First-principles data

Q: What does r2SCAN+D3(BJ)-ATM give for neutral antisite phosphorus on the arsenic sublattice in InGaPAs (space group Pmm2) (pure-element reservoirs, 32-atom supercell) (remark: doubtful: it includes the strain energy of another functional's geometry)?
A: The defect formation energy is -0.04 eV.

Task: estimate the revTPSS result for MgSnSe2 (space group P4/mmm).
Answer: density of states within about 0.4 eV of the Fermi level 0.086 states/eV per atom

Task: estimate the PET-MAD-S 1.6 (machine-learned potential) result for the (11-20) surface of AgAl (space group R-3m) (10.2 Å film).
Answer: surface energy 1.07 J/m2

Q: What does GGA-PBEsol give for cadmium incorporated on the lithium sublattice in LiZn3SbO6 (space group R-3c) (site fraction 1/4)?
A: The substitution energy is 3.59 eV.

Task: estimate the GGA-PBEsol result for the (010) face of CuSc (space group Cmcm) (19.8 Å thick).
Answer: mean distance to the nearest neighbour 2.646 Å, distance between the film's outermost nuclei 17.46 Å and shortest distance between two atoms 2.610 Å

Task: estimate the DFT-LDA result for a neutral silicon-site vacancy in LaNiSi (space group I4_1md) (calculated in a cell of 30 atoms).
Answer: mean outward shift of the defect site's first shell of neighbours 0.243 Å and largest shift of a host atom 0.253 Å

Task: estimate the GGA-PBE result for a (101) film of Hf2Ge (about 8 Å thick, with Zn for the outermost Hf).
Answer: density of states within about 0.2 eV of the Fermi level 0.487 states/eV per atom

Q: What does r²SCAN give for AlGa3H12 (space group R-3m)?
A: The energy of mixing from AlH3 and GaH3 in the Fd-3m structure is 9.924 meV/atom.

Q: What does PBE+D3(BJ) give for a sheet of BiSb3Te6 (space group Cm) (1 layer)?
A: The cleavage energy is 0.46 J/m2.

Q: What does r²SCAN give for a neutral yttrium-site vacancy in YAl2 (space group Fd-3m) (calculated in a cell of 24 atoms)?
A: The density of states within about 0.4 eV of the Fermi level is 0.423 states/eV per atom.

Task: estimate the vdW-DF result for a neutral nitrogen-site vacancy (site 4 of 6) in ordered Sc0.5In0.5N (space group P3m1) (pure-element reservoirs, 36-atom supercell) (remark: doubtful: it includes the strain energy of another functional's geometry).
Answer: defect formation energy 4.71 eV

Q: What does PET-OMat-S (machine-learned potential) give for BiLaO3 (space group R3c)?
A: The volume is 17.5 Å³/atom.

Q: What does GGA-PBEsol give for Pb substituting for Zr in HfZrCN (space group R3m) (6.25% Pb)?
A: The lattice constant a is 3.253 Å, the lattice constant c is 15.94 Å, the mean distance from the doped site to its 6 nearest neighbours is 2.438 Å and the change in volume per atom is 1.042 %.

Task: estimate the HSE06@PBE result for a slab model of the (010) surface of PbCO3 (≈8 Å thick, O → Se substitution at the outermost O sites).
Answer: ionization energy 5.67 eV

Task: estimate the HSE06+D3(BJ) result for an ultrathin sheet of ordered Mg0.5Zn0.5Cl2.
Answer: electron affinity 2.88 eV

Q: What does GGA-PBE give for Fe3Si (space group Pm-3m)?
A: The energy of formation is -0.25 eV/atom.
Measurements on Fe3Si (Fm-3m) find a formation enthalpy of -103.2 kJ/mol (298 K, calorimetry by Sommer).

Q: What does DFT-LDA give for the (111) face of Fe (space group Fm-3m) (3.9 Å thick) (remark: doubtful: it includes the strain energy of another functional's geometry)?
A: The surface energy is 3.07 J/m2.
Experiment gives Fe (Im-3m) a mean surface energy of 1.95 J/m².

Q: What does r2SCAN+rVV10 give for a neutral tellurium-site vacancy (site 2 of 3) in Mo4S2Se3Te3 (space group P3m1) (pure-element reservoirs, 36-atom supercell)?
A: The defect formation energy is 2.00 eV.

Q: What does GGA-PBE give for the (111) face of antifluorite Ir2P (16.1 Å thick)?
A: The work function is 5.01 eV.

Q: What does GGA-PBE give for NiAs-type RhBi (space group P63/mmc)?
A: The density of states within about 0.2 eV of the Fermi level is 0.658 states/eV per atom and the mean Fermi velocity is 5.984 10⁵ m/s.

Q: What does GGA-PBE give for the (001) face of NaCl-type KI (17.5 Å thick)?
A: The ionization energy is 5.72 eV.
Measurements on KI (Fm-3m) find an ionisation energy of 7.3 eV (photoemission threshold).

Q: What does GGA-PBE give for a neutral sulfur-site vacancy (site 3 of 5) in ordered Mg0.8Cd0.2S (space group Cm) (calculated in a cell of 30 atoms)?
A: The mean outward shift of the defect site's first shell of neighbours is -0.183 Å and the largest shift of a host atom is 0.254 Å.

Task: estimate the GGA-PBEsol result for the (0001) face of MnFe2 (space group P-3m1) (9.7 Å thick) (remark: doubtful).
Answer: work function 4.09 eV

Q: What does rVV10 give for a neutral lead-site vacancy in PbCdPF (space group P4/nmm) (calculated in a cell of 32 atoms)?
A: The theoretical widest gap near the Fermi level is 0.831 eV and the theoretical gap between filled and empty levels is 0.000 eV.

Task: estimate the GGA-PBEsol result for a neutral Si vacancy (site 2 of 2) in GeSi3O8 (space group C2) (24-atom cell).
Answer: net spin moment of the cell 4 μB and largest spin moment on one atom 0.971 μB

Task: estimate the vdW-DF-cx result for the (111) face of fluorite-type CoSi2 (space group Fm-3m) (6.1 Å thick) (remark: doubtful: it includes the strain energy of another functional's geometry).
Answer: surface energy 1.77 J/m2

Q: What does GGA-PBE give for the (010) face of MgZn2O3 (space group Imm2) (4.9 Å thick)?
A: The mean distance to the nearest neighbour is 1.899 Å, the distance between the film's outermost nuclei is 3.187 Å and the shortest distance between two atoms is 1.869 Å.

Task: estimate the r²SCAN result for La3Al11 (space group C2/m).
Answer: density of states within about 0.4 eV of the Fermi level 0.330 states/eV per atom

Task: estimate the WC result for the (110) surface of PbLi2Sn (space group Fm-3m) (5.0 Å film) (remark: doubtful: it includes the strain energy of another functional's geometry).
Answer: surface energy 0.54 J/m2

Q: What does r²SCAN give for the (11-20) face of TaSi3C4 (space group P3m1) (6.3 Å thick)?
A: The theoretical smallest direct gap is 0.689 eV.

Q: What does r2SCAN+D3(BJ) give for the (100) face of In3P2Sb (space group Imm2) (8.6 Å thick)?
A: The ionization energy is 5.20 eV.

Task: estimate the LAK result for N substituting for O (4-fold site) in RhAlO3 (space group P63/mmc) (5.56% N).
Answer: net spin moment of the cell 1 μB and largest spin moment on one atom 0.211 μB